Calculated properties

yttrium copper silicide (Y3Cu4Si2) [C2/m]
functional: r2SCAN
atomic volume: 18.5 Å^3/atom

Sn3Ge2 [Imma]
functional: HSE06
atomic volume: 30.1 Å^3/atom

La2CdZnP2O2 [P-4m2]
functional: PBEsol
atomic volume: 18.3 Å^3/atom

NbPt2SeS2Te3 [Cm]
functional: rev-vdW-DF2
atomic volume: 24.0 Å^3/atom

platinum zinc lead antimonide (Pt6Zn2PbSb3) [Pm]
functional: HSE06
atomic volume: 19.5 Å^3/atom

SnGeBi4Te8 [Cm]
functional: MACE-MPA-0+D3(BJ) (machine-learned potential)
atomic volume: 32.6 Å^3/atom

CsKSiF6 [F-43m]
functional: BLYP
atomic volume: 19.4 Å^3/atom

niobium cobalt germanide (Nb3Co4Ge4) [Immm]
functional: PBEsol
atomic volume: 13.6 Å^3/atom

magnesium palladium platinum hydride (Mg4PdPtH8) [Cmmm]
functional: SevenNet-0 (machine-learned potential)
atomic volume: 9.1 Å^3/atom

Cu-Al compound Cu4Al [P21/m]
functional: r2SCAN
atomic volume: 11.9 Å^3/atom

YSeF [P63/mmc]
functional: PET-MAD-S 1.6+D3(BJ) (machine-learned potential)
atomic volume: 21.2 Å^3/atom
measured: YSeF (Pnma): volume 21.28 Å³/atom (diffraction)

KRbSn2SO2 [C2/m]
functional: PBEsol
atomic volume: 25.9 Å^3/atom